Computed values

Within DFT-LDA, FeNi2 (Cmcm) (remark: doubtful: it includes the strain energy of another functional's geometry) is found to have a relative energy E_rel (reference: I4/mmm ordering) of -11.22 meV per atom.

Within DFT (PBEsol), cubic sodium molybdate (+1.5% biaxial strain in the (111) plane) is found to have a theoretical Eg of 4.28 eV. In the lab, unstrained Na2MoO4 (Fd-3m) shows an optical gap of 4.57 eV (absorption edge from [F(R)hv]^2 plot, UV-Vis diffuse reflectance).

Zn2Cd2SeTe3 (R3m) was studied in rev-vdW-DF2, where its hole eff. mass (directional harmonic avg.) equals 0.139 m₀.

AgPt3Au2 (C2) (-0.8% biaxial strain in the (001) plane) was studied in r2SCAN meta-GGA, where its volume per atom equals 16.2 Å³/atom.

Within HSE06@PBE, WMo3Se8 (Pmm2) (+2.25% uniaxial strain along [100], other dimensions held) is found to have a theoretical Eg of 1.29 eV.

β-KP2BiSe6 was studied in HSE06@PBE, where its theoretical minimum direct energy gap equals 2.725 eV.

Ti4C3N (Pm-3m) was studied in r2SCAN meta-GGA, where its B0 equals 274 GPa.

Within DFT (PBEsol), Pr2MnTiO6 (Fm-3m) (remark: not the ground state) is found to have a volume per atom of 11.1 Å³/atom.

Within MACE-MPA-0 (machine-learned potential), TiMn4Al8 (I4/mmm) is found to have a volume per atom of 14.2 Å³/atom.

HZO (P-4m2) was studied in DFT (PBE) (remark: doubtful), where its low-frequency dielectric constant equals 137.6. In experiments on Hf0.5Zr0.5O2 (orthorhombic Pca2_1 (ferroelectric), Pca21), the static permittivity is 32 (film, 10 nm, 300 K, capacitance-electric field measurement).

LuGaSn (Imma) was studied in LDA (VWN), where its average DOS within approximately ±0.2 eV of the Fermi level equals 0.535 states/eV per atom.

Within WC, Cs2SnGeCl6 (P4/mmm) (remark: doubtful: the gap is so narrow that the bands may be inverted) is found to have a hole eff. mass (directional harmonic avg.) of 0.043 m₀.

ScInO3 (R32) was studied in optB86b-vdW (remark: doubtful), where its hole eff. mass (directional harmonic avg.) equals 1.391 m₀.

Within DFT (PBE), zinc silicon nitride (R3m) (remark: without LO-TO splitting) is found to have a highest phonon wavenumber at q = 0 (without LO–TO splitting) of 985 1/cm.

Within rSCAN, Li2VO2 (C2/m) is found to have a highest spin magnetic moment among all atomic sites of 2.489 Bohr magnetons.

β-MnO2 (P42/mnm) was studied in PW91, where its electronic DOS g(EF) equals 0.248 states/eV per atom and its highest spin magnetic moment among all atomic sites equals 2.367 Bohr magnetons. In experiments on it, the ordered moment is 2.34 μB (for Mn).

Within SevenNet-0 (machine-learned potential), Cd2HgZnTe4 (P3m1) is found to have a modulus of rigidity (Hill average) of 10.31 GPa, an isotropic Young's modulus in the Voigt–Reuss–Hill (VRH) scheme of 28.19 GPa, a C11 of 48.70 GPa, a C12 of 30.33 GPa, a C13 of 25.48 GPa and a C33 of 58.37 GPa.

Within CHGNet 0.3.0 (machine-learned potential), InGa2ScN4 (P3m1) (-0.5% uniaxial strain along [0001]) is found to have a strain energy of 0.194 meV per atom and a uniaxial stress σ (positive in tension) of -0.872 GPa.

Within WC, MnAuP (P-62m) is found to have an average DOS within approximately ±0.2 eV of the Fermi level of 0.813 states/eV per atom, a spin polarisation near the Fermi level of -29.70 % and a highest spin magnetic moment among all atomic sites of 3.752 Bohr magnetons.

Ni3In (Pm-3m) was studied in MACE-MPA-0 (machine-learned potential), where its volume per atom equals 13.1 Å³/atom.

Within PBE+U, Ba3V2Ge4O14 (C2) is found to have a magnetic moment of 0.00 μB/atom.

A freestanding sheet of HfSSe (+1.6% uniaxial strain along a shortest lattice vector) was studied in MACE-MPA-0 (machine-learned potential), where its lowest optical phonon frequency at Γ (imaginary shown as negative) equals 111.3 1/cm.

tetragonal CsO2 (I4/mmm) (-2.4% biaxial strain in the (001) plane) was studied in PET-OMAD-S (machine-learned potential) (remark: without LO-TO splitting), where its highest phonon wavenumber at q = 0 (without LO–TO splitting) equals 1185 1/cm. As measured, unstrained CsO2 (I4/mmm) has a highest zone-centre phonon of 1136 cm⁻¹ (single crystal, Raman).

Al3Nb3As8 (P-6) was studied in DFT (PBEsol), where its average DOS within approximately ±0.4 eV of the Fermi level equals 0.406 states/eV per atom.

KYSn2O6 (P4/mmm) was studied in DFT (PBEsol), where its theoretical minimum direct energy gap equals 2.229 eV.

Within revTPSS, HfTiS4 (Pmmn) (on the lattice of HfZrS4) is found to have a theoretical minimum direct energy gap of 0.324 eV.

Within DFT (PBEsol), YAu3 (Pm-3m) is found to have a B0 of 119 GPa.

Within PET-OMat-S (machine-learned potential), HfSnSe4 (P-4m2) (at 2 GPa) is found to have a volume per atom of 24.8 Å³/atom.

Within DFT (PBEsol), MgCuAl4O8 (F-43m) is found to have a highest spin magnetic moment among all atomic sites of 0.609 Bohr magnetons.

bismuth orthovanadate (P4/nbm) (+2.4% uniaxial strain along [100]) was studied in DFT (PBEsol), where its strain energy equals 2.359 meV per atom and its uniaxial stress σ (positive in tension) equals 2.513 GPa.

Within r2SCAN meta-GGA, tin(II) selenide (Fm-3m) (on the lattice of GeSe) is found to have a C11 of 279.4 GPa, a C12 of 36.14 GPa and a C44 of -9.34 GPa.

Within DFT (PBEsol), Sn3SiO8 (R-3) (+1% biaxial strain in the (0001) plane) is found to have a me* of 0.16 m₀.